DFT results

[rigid-ion Morse (force field)] zirconium germanate (ZrGeO4) (Pmn2_1) (remark: without LO-TO splitting): top optical phonon = 958 cm-1; vs lab value: ZrGeO4 (I41/a): highest zone-centre phonon = 802 cm⁻¹ (powder, Raman spectroscopy)
[GFN1-xTB (tight binding)] SiSn (Imm2) (remark: without LO-TO splitting): top optical phonon = 464 cm-1
[EAM (force field)] TaWMo2 (P2/m) (remark: without LO-TO splitting): top optical phonon = 255 cm-1
[EAM (force field)] Fe6Co5Ni (Pmmm) (remark: without LO-TO splitting): top optical phonon = 310 cm-1
[GGA-PBE] Ge2BC2 (I4/mmm) (remark: without LO-TO splitting): top optical phonon = 1533 cm-1
[LDA] rock salt germanium carbide, biaxially strained by +1.5% in the (001) plane (remark: without LO-TO splitting): top optical phonon = 295 cm-1
[PET-OMat-S (machine-learned potential)] MgNi2In (Fm-3m), on the lattice of MgAg2In (remark: without LO-TO splitting): top optical phonon = 162 cm-1
[optB88-vdW] AsAlN2 (P3m1) (remark: without LO-TO splitting): top optical phonon = 809 cm-1